First-principles data

1. AsCl2Br (P1), at 8 GPa: HSE06+D3 (remark: without LO-TO splitting) highest zone-center phonon 370 cm-1
2. zinc cadmium tin oxide ZnCdSn3O8 (Cm), +1.5% uniaxial strain along [010], other dimensions held: DFT-PBEsol (remark: without LO-TO splitting) highest zone-center phonon 638 cm-1
3. lutetium tungsten nitride LuWN3 (P2_1/m): PET-OMAD-S (machine-learned potential) (remark: without LO-TO splitting) highest zone-center phonon 924 cm-1
4. Ta2CSb (P6_3/mmc): SevenNet-0 (machine-learned potential) volume 16 Å³/atom
5. magnesium zinc oxide MgZnO2 (P-6m2), +3% biaxial strain in the (10-10) plane: DFT (r2SCAN) volume 11 Å³/atom
6. WC-type MoP, +2.25% shear strain between [11-20] and [1-100]: vdW-DF-C09 (remark: without LO-TO splitting) highest zone-center phonon 412 cm-1 [expt.: unstrained MoP (P-6m2): highest zone-centre phonon 409 cm⁻¹ (single crystal, Raman at room temperature)]
7. In3AsS3 (Cm): MS-PBEl electron effective mass 0.14 m_e
8. RbCrTeS (Cm): DFT-PBEsol magnetic moment 0.8 μB/atom
9. Zr-Ag compound Zr2Ag3 (P4/nmm): DFT-PBEsol formation energy -0.1 eV/atom
10. MnPt8 (I4/mmm), +2.25% shear strain between [100] and [001]: HISS calculated band gap 0.0 eV
11. Zr-Ag-Cd compound ZrAgCd2 (P4/mmm): DFT (r2SCAN) density of states within about 0.2 eV of the Fermi level 0.932 states/eV per atom, mean Fermi velocity 3.903 10⁵ m/s, Drude plasma energy (mean over directions) 4.806 eV, Drude plasma energy (in the basal plane) 5.148 eV, Drude plasma energy (along c) 4.034 eV, resistivity times mean free path, ρλ (mean over directions) 9.817 10⁻¹⁶ Ω m²
12. Ba-Pt-Ga compound BaPt3Ga2 (P6/mmm): DFT-PBEsol lowest optical phonon at the zone centre (negative if imaginary) 48.25 cm⁻¹, resistivity from phonons at 300 K (in the basal plane) 36.98 μΩ cm, resistivity from phonons at 300 K (along c) 5.569 μΩ cm, electron-phonon coupling constant λ 0.327, electrons' mean free path at 300 K 11.84 nm